Simulation summary

Q: What does PW91 give for tetragonal Al5P3As2 in I-4m2?
A: The hole mass (harmonic mean over directions) is 0.325 m_e.

Task: estimate the PBE result for orthorhombic PtGa4 in Fmmm.
Answer: formation energy -0.31 eV/atom

Task: estimate the LAK result for hexagonal tungsten disilicide (remark: doubtful: it includes the strain energy of another functional's geometry).
Answer: formation energy -0.14 eV/atom
As measured, WSi2 (MoSi2-type, C11b, I4/mmm) has a formation enthalpy of -92 kJ/mol, or -0.318 eV/atom (298 K).

Task: estimate the rev-vdW-DF2 result for MoWTe4 in P-6m2.
Answer: calculated smallest direct gap 0.923 eV

Task: estimate the MACE-MPA-0 (machine-learned potential) result for NdYAu2Bi4 in P4mm (remark: without LO-TO splitting).
Answer: highest zone-center phonon frequency 115 cm-1

Q: What does GFN1-xTB (tight binding) give for zinc-blende SiGe (remark: without LO-TO splitting)?
A: The highest zone-center phonon frequency is 332 cm-1.
Measurements on Si0.5Ge0.5 (diamond-type random alloy, Fd-3m) find a highest zone-centre phonon of 490 cm⁻¹ (film, 300 K, Raman scattering).

Task: estimate the PBEsol result for trigonal Sc2InGaO6 in P-3m1 ((0001) plane strained biaxially by +2%).
Answer: energy relative to the unstrained cell 11.04 meV/atom and mean in-plane stress, positive in tension 7.249 GPa

Task: estimate the MACE-MPA-0 (machine-learned potential) result for monoclinic Pd2GeSi in P2_1/m.
Answer: volume 15.5 Å³/atom

Task: estimate the r²SCAN result for an atomically thin sheet of cadmium iodide (CdI2) (in-plane strain: +1%, biaxial).
Answer: mean electron effective mass 0.49 m_e

Task: estimate the PET-OMAD-S (machine-learned potential) result for rhombohedral Hf2Ti2VN5 in R-3m (uniaxial strain ∥ [11-20]: -1.5%).
Answer: volume 9.9 Å³/atom

Task: estimate the MACE-MPA-0 (machine-learned potential) result for monoclinic MgCdZn2O4 in Cm.
Answer: lowest optical phonon at the zone centre (negative if imaginary) 66.57 cm⁻¹

Task: estimate the LDA result for trigonal Sc2Ge2Te5 in P-3m1 ((0001) plane strained biaxially by +2%).
Answer: hole mass (harmonic mean over directions) 0.506 m_e

Task: estimate the GFN1-xTB (tight binding) result for tetragonal Ge3Sn in P-4m2.
Answer: shear modulus (Hill average) 21.49 GPa, Young's modulus (Hill average) 58.24 GPa, elastic constant C11 91.74 GPa, elastic constant C12 55.93 GPa, elastic constant C13 54.71 GPa and elastic constant C33 89.46 GPa

Task: estimate the PBEsol result for an atomically thin sheet of gallium selenide (GaSe).
Answer: electron affinity 3.91 eV

Q: What does PBE+D3(BJ) give for Na2ZnSiSe4 in P-3m1 (on the lattice of Ag2ZnSiSe4) (remark: doubtful)?
A: The density of states within about 0.2 eV of the Fermi level is 0.436 states/eV per atom.

Q: What does CHGNet 0.3.0 (machine-learned potential) give for rhombohedral Hf2CN in R-3m (uniaxial strain ∥ [100]: +1%)?
A: The volume is 12.1 Å³/atom.